DFT results

monoclinic CaCoS2O8 (space group C2/m) (under uniaxial strain of +0.5% in the [100] direction) was studied in BEEF-vdW, where its largest local magnetic moment (spin contribution) equals 2.666 Bohr magnetons.
Within LDA, rhombohedral LaFeO3 (space group R-3c) (+2% uniaxial strain along [11-20], other dimensions held) is found to have a largest local magnetic moment (spin contribution) of 3.560 Bohr magnetons. As measured, unstrained LaFeO3 (orthorhombic perovskite, Pnma) has an ordered moment of 4.6 μB (for Fe).
orthorhombic yttrium indium ruthenium oxide (YInRu2O7) (space group Imma) was studied in HSE06 (remark: not the ground state), where its largest local magnetic moment (spin contribution) equals 1.393 Bohr magnetons.
monoclinic Fe2As2O7 (space group P2_1/c) (lattice fixed to that of Fe2P2O7) was studied in HISS, where its largest local magnetic moment (spin contribution) equals 3.516 Bohr magnetons.
monoclinic lithium lanthanum osmium oxide (LiLa2OsO6) (space group P2_1/c) was studied in r²SCAN, where its largest local magnetic moment (spin contribution) equals 2.055 Bohr magnetons. Measurements on LiLa2OsO6 (P21/c) find an ordered moment of 1.81 μB (powder, for Os, 3.5 K, neutron diffraction).
Within PBEsol+SOC, hexagonal lanthanum scandium iron oxide (La2ScFeO6) (space group P-6m2) is found to have a largest local magnetic moment (spin contribution) of 3.906 Bohr magnetons and a max. abs. orbital moment on a single atom of 0.022 Bohr magnetons.
orthorhombic scandium vanadium oxide (ScVO3) (space group Pnma) (under uniaxial strain of +0.5% in the [010] direction) was studied in Hartree-Fock, where its largest local magnetic moment (spin contribution) equals 1.712 Bohr magnetons.
cubic molybdenum copper sulfide (MoCu3S4) (space group P-43m) was studied in HSE06, where its largest local magnetic moment (spin contribution) equals 0.775 Bohr magnetons.
Within M06-SX, cubic intermetallic Mn2CoMg (space group F-43m) (remark: not the ground state) is found to have a largest local magnetic moment (spin contribution) of 4.222 Bohr magnetons.
Within rVV10, monoclinic MnCl2 (manganese(II) chloride) (space group P2_1) (lattice fixed to that of CrCl2) is found to have a largest local magnetic moment (spin contribution) of 4.426 Bohr magnetons.
tetragonal barium calcium manganese oxide (BaCaMnO4) (space group I4mm) (under uniaxial strain of +1.5% in the [001] direction) was studied in r²SCAN+rVV10, where its largest local magnetic moment (spin contribution) equals 2.545 Bohr magnetons.
Within PBEsol+SOC, orthorhombic intermetallic CaGdIrPt (space group Amm2) is found to have a largest local magnetic moment (spin contribution) of 6.751 Bohr magnetons and a max. abs. orbital moment on a single atom of 0.051 Bohr magnetons.
Within HSE06, rhombohedral Mn2O3 (manganese(III) oxide) (space group R-3) is found to have a largest local magnetic moment (spin contribution) of 4.673 Bohr magnetons. Experimentally, Mn2O3 (Pbca) has an ordered moment of 3.1 μB (for Mn, 2 K, neutron powder diffraction).
Within HSE12s, Tl2LiMnH6 (space group P-3m1) (at 4 GPa) is found to have a largest local magnetic moment (spin contribution) of 1.764 Bohr magnetons.
Within PBEsol+U, hexagonal CsVCl3 (cesium vanadium trichloride) (space group P6_3/mmc) ((0001) plane strained biaxially by +1.5%, remaining dimensions unchanged) (remark: doubtful) is found to have a largest local magnetic moment (spin contribution) of 2.679 Bohr magnetons. In experiments on unstrained CsVCl3 (CsNiCl3 type, P63/mmc), the ordered moment is 1.9 μB (single crystal, for V, extrapolated to 0 K).
Within HSE12, monoclinic strontium ruthenium iron selenide (Sr2RuFeSe6) (space group C2/m) (remark: not the ground state) is found to have a largest local magnetic moment (spin contribution) of 3.847 Bohr magnetons.
Within r²SCAN, cubic intermetallic Cr3Sn (space group Pm-3n) (lattice fixed to that of Cr3Al) is found to have a largest local magnetic moment (spin contribution) of 0.000 Bohr magnetons, a Poisson's ratio from the Hill-averaged bulk and shear moduli of 0.328, a polycrystalline longitudinal elastic wave velocity vl of 7.658 km s⁻¹, a S-wave velocity of the polycrystalline material of 3.873 km s⁻¹ and a θD from the mean sound velocity of 568.0 K.
Na3Mn2AsO6 (space group C2/m) (on the lattice of Na3Mn2SbO6) was studied in PBEsol, where its largest local magnetic moment (spin contribution) equals 4.365 Bohr magnetons.
σ-nickel pyrophosphate was studied in HSE06 (remark: not the ground state), where its largest local magnetic moment (spin contribution) equals 1.771 Bohr magnetons.
Within r²SCAN, cubic rubidium sodium iron bromide (Rb2NaFeBr6) (space group Fm-3m) (remark: not the ground state) is found to have a largest local magnetic moment (spin contribution) of 4.002 Bohr magnetons.
trigonal Cs2MoI3Br3 (space group P-3m1) was studied in HSE06, where its largest local magnetic moment (spin contribution) equals 1.798 Bohr magnetons.
Within HSE06, Mg2CoAs2O8 (space group P-1) is found to have a largest local magnetic moment (spin contribution) of 2.718 Bohr magnetons.
Within r²SCAN, trigonal actinium ruthenium cobalt oxide (AcRuCoO6) (space group P-31m) is found to have a largest local magnetic moment (spin contribution) of 1.955 Bohr magnetons and an energy relative to the P312 ordering of 59.19 meV/atom.
Within PBEsol, rhombohedral lanthanum iron cobalt oxide (La2FeCoO6) (space group R-3) is found to have a largest local magnetic moment (spin contribution) of 3.356 Bohr magnetons.